DFT (PBE) run on NbVO5 (space group Cm), at 16 GPa finished: electron effective mass m* = 1.16 m₀
DFT (PBE) run on Ta2PSbS2 (space group No. 8) finished: density of states within about 0.2 eV of the Fermi energy = 0.339 states/eV per atom
MACE-MPA-0+D3(BJ) (machine-learned potential) run on LaSc4InN6 (space group No. 12) finished: average volume per atom = 12.6 Å^3/atom
DFT (PBE) run on cubic strontium nickel tungstate finished: max. atomic spin moment ms = 1.618 μ_B; vs measured: Sr2NiWO6 (tetragonal B-site ordered double perovskite, I4/m): ordered moment 1.9 μB (for Ni, 1.5 K, neutron powder diffraction)